DFT-HSE06 predicts that HgCsBrI$_{2}$ [P2$_{1}$/m] has a formation enthalpy of -1.1 eV/atom. DFT-HSE06 gives the (11$\bar{2}$0) facet of Cu$_{2}$Hf [P6/mmm] (10.6 Å film) a calculated E$_{gap}$ of 0.0 eV. rev-vdW-DF2 gives a neutral S vacancy (site 3 of 4) in ZrTaMo2S8 [P-6m2] (36-atom cell) (remark: doubtful: the cells may differ in a second way, such as a distortion that only some of them made, so their differences needn't come from the stated change) a density of states within about 0.4 eV of the Fermi energy of 0.378 states/eV per atom. DFT-r2SCAN predicts that a thin (110)-oriented layer of GaAu$_{2}$Zr (about 9 Å thick) has a work function of 4.7 eV. DFT-r2SCAN gives substitutional Hf on the Nb site (Hf$_{\mathrm{Nb}}$) (site 1 of 2) in Nb$_{3}$CN$_{2}$ [R32] (1 in 24) (remark: doubtful) a substitution energy E$_{sub}$ of -0.8 eV. DFT-HSE06 predicts that a neutral Se-on-Sn antisite in YIn2SnSe4 [P2/m] (32-atom cell, from the pure elements) (remark: doubtful: it includes the strain energy of another functional's geometry) has a formation energy of 1.3 eV. B1WC gives In$_{5}$AgS$_{4}$Se$_{4}$ [P$\bar{4}$2m] a calculated widest band gap in the vicinity of the Fermi level of 1.200 eV and a calculated HOMO-LUMO energy gap ΔE$_{HL}$ of 1.200 eV. DFT-HSE06 gives substitutional Ti on the Ta site (Ti$_{\mathrm{Ta}}$) (site 3 of 3) in NbTa$_{5}$N$_{3}$ [R3] (1 in 20) a density of states within about 0.4 eV of the Fermi energy of 0.338 states/eV per atom. HSE12s predicts that the (11$\bar{2}$0) facet of ZrHf$_{2}$N$_{2}$ [R3m] (9.6 Å film) has a work function of 3.4 eV. When GaInS3 (P61) is measured, the band gap is 2.73 eV (imaging spectroscopic ellipsometry). rev-vdW-DF2 gives GaInS$_{3}$ [Cmc2$_{1}$] a calculated E$_{gap}$ of 1.5 eV. rev-vdW-DF2 gives substitutional P on the Se site (P$_{\mathrm{Se}}$) (3-fold site) in GeSb$_{2}$SeTe$_{3}$ [Pm] (1 in 4) a substitution energy E$_{sub}$ of 1.1 eV. optB86b-vdW predicts that substitutional Sn on the S site (Sn$_{\mathrm{S}}$) in tetragonal PtS (1 in 16) (remark: doubtful: the moment doesn't fit the electron count, so bands are partly filled on this k-mesh) has a total magnetic moment per cell of 1.156 μ_B and a maximum spin magnetic moment on a single atom of 0.181 μ_B. MS-PBEl predicts that Al$_{2}$Ti$_{3}$Hf$_{3}$ [Pmm2] has a density of states within about 0.4 eV of the Fermi energy of 0.911 states/eV per atom. DFT-r2SCAN gives a neutral vacancy on the Sc sublattice (V$_{\mathrm{Sc}}$) in AlSc$_{4}$N$_{5}$ [I4/m] (30-atom cell) a mean outward displacement of first-shell atoms from the defect site of 0.129 Å and a max. displacement of host atoms of 0.208 Å. DFT-HSE06 gives neutral Al on the P site (Al$_{\mathrm{P}}$) in AlGa$_{4}$N$_{4}$P [Imm2] (50-atom cell) a density of states within about 0.4 eV of the Fermi energy of 0.059 states/eV per atom. DFT-HSE06 predicts that the (110) facet of SnPb$_{3}$Se$_{4}$ [P4/mmm] (12.1 Å film) has a calculated E$_{gap}$ of 1.3 eV. DFT-PBEsol predicts that substitutional P on the Se site (P$_{\mathrm{Se}}$) (site 1 of 2) in Ba$_{2}$SiSSe$_{3}$ [P2$_{1}$/m] (8.33% P) has a total magnetic moment per cell of 1 μ_B and a maximum spin magnetic moment on a single atom of 0.350 μ_B. optB88-vdW predicts that Mg substituting for Hf in Hf2Ge [I4/mcm] (1 in 16) has a density of states within about 0.4 eV of the Fermi energy of 0.524 states/eV per atom. DFT-r2SCAN gives a thin (100)-oriented layer of GaCo$_{3}$ (about 7 Å thick, with Sn for the outermost Ga) (remark: doubtful) a work function of 4.4 eV. DFT-PBEsol gives substitutional I on the Se site (I$_{\mathrm{Se}}$) (4-fold site) in CuScBaSe$_{3}$ [Cmcm] (1 in 18) a calculated widest band gap in the vicinity of the Fermi level of 0.631 eV and a calculated HOMO-LUMO energy gap ΔE$_{HL}$ of 0.000 eV. DFT-r2SCAN gives a neutral Sb interstitial (Sb$_{\mathrm{i}}$) in InPd$_{7}$Sb$_{2}$As$_{2}$ [C2/m] (48-atom cell) a density of states within about 0.4 eV of the Fermi energy of 0.332 states/eV per atom. HSE06+D3(BJ) gives a nanosheet of Fe$_{3}$GeTe$_{2}$ [P6$_{3}$/mmc] (2 layers) a calculated E$_{gap}$ of 0.0 eV. optB86b-vdW gives the (001) facet of Au$_{6}$Pd$_{3}$Mn$_{2}$ [C2/m] (9.8 Å film) a net magnetization of 0.8 μ_B/atom. DFT-r2SCAN predicts that Ag substituting for Rh in Y3RhSi3 [P-1] (1 in 4) has a substitution energy E$_{sub}$ of 1.8 eV.